According to B3LYP, trigonal AlPSi (P3m1, trigonal) (biaxial ε∥ = -3%, (0001) plane) has a calculated E_gap of 2.12 eV.
According to DFT (LDA), Ag2Al2Se3S (C2) has a cell volume per atom of 22.5 Å3/atom.
At the PET-OMat-S (machine-learned potential) level, wurtzite gallium nitride (under uniaxial strain of +1.2% in the [1-100] direction) shows an E(ε) − E(0) of 1.581 meV atom⁻¹ and a stress along the uniaxial loading direction (positive for tension) of 3.607 GPa.
According to rVV10, monoclinic CoGe2I6 (C2/m, monoclinic) has a lowest zone-centre optic mode frequency (negative when imaginary) of 29.83 cm^-1.
At the WC level, tetragonal Si4SrY (I-4m2, tetragonal) (lattice parameters set to SrYAl4 values) shows a mean density of states in a window of roughly ±0.2 eV centred on EF of 0.404 states/eV per atom.
According to DFT (LDA), trigonal Cd4S3Se3Zn2 (P3m1, trigonal) (remark: without LO-TO splitting) has a highest Γ-point phonon frequency of 332 cm^-1.
According to SevenNet-0 (machine-learned potential), rhombohedral AuBa2ClO2 (R-3m, rhombohedral) has a cell volume per atom of 26.9 Å3/atom.
At the HISS level, tetragonal Ga2LaY (P4/mmm, tetragonal) shows a Debye temperature (elastic) of 281.1 K.
At the DFT-PBEsol level, rhombohedral AgAlMo2Ru4 (R-3m, rhombohedral) (under uniaxial strain of -2.4% in the [0001] direction) shows a cell volume per atom of 14.1 Å3/atom.
At the DFT-PBEsol level, ZnSnF6 (R-3) shows a cell volume per atom of 13.7 Å3/atom. Measurements on it find a volume of 13.55 Å³/atom (diffraction).
At the GFN1-xTB (tight binding) level, rhombohedral Al5AsP3Sb (R3m, rhombohedral) shows a cell volume per atom of 22.1 Å3/atom.
At the DFT-PBEsol level, γ-titanium aluminide shows a mean density of states in a window of roughly ±0.2 eV centred on EF of 0.915 states/eV per atom, a Fermi velocity averaged over the Fermi surface of 3.679 10⁵ m/s, a Hill-averaged shear modulus GH of 70.99 GPa, a Young's modulus E in the Hill approximation of 178.1 GPa, a ν_VRH of 0.254 and a longitudinal acoustic velocity (polycrystalline average) of 7.390 km s⁻¹. In experiments on TiAl (γ, P4/mmm), the shear modulus is 75.7 GPa (298 K), the Young's modulus is 185 GPa (298 K) and the Poisson's ratio is 0.238.
At the SevenNet-0 (machine-learned potential) level, PbCd2ZnSe4 (Pm) (+2.4% biaxial strain in the (001) plane) shows an E(ε) − E(0) of 5.048 meV atom⁻¹ and a half-trace of the in-plane stress tensor (compression negative) of 1.090 GPa.
At the DFT (r2SCAN) level, monoclinic CaWO4 (calcium tungstate) (P2/c, monoclinic) (biaxial ε∥ = +0.8%, (100) plane) shows a lowest zone-centre optic mode frequency (negative when imaginary) of 76.07 cm^-1, a mean electronic dielectric constant ε∞ of 3.888 and a static refractive index n(0) averaged over directions of 1.972. In the lab, unstrained CaWO4 (scheelite, I41/a) shows an electronic permittivity of 3.75 (along c) and a refractive index of 1.92 (at 589 nm, mean index).
At the PET-OMat-S (machine-learned potential) level, tetragonal NiPtRuW (I-4m2, tetragonal) shows a cell volume per atom of 14.0 Å3/atom.
According to DFT-PBEsol, tetragonal CoNi5 (P4/mmm, tetragonal) has a lowest zone-centre optic mode frequency (negative when imaginary) of 115.8 cm^-1.